calcite-type indium orthoborate by r²SCAN+rVV10 => V/N 10.4 Å³/atom [observed: volume = 10.36 Å³/atom (296 K, diffraction)]
Ge2SiC (No. 187), at 6 gigapascals by GFN1-xTB (tight binding) (remark: doubtful: it relaxed to a cell whose proportions differ from the given one's by over 8%) => V/N 16.9 Å³/atom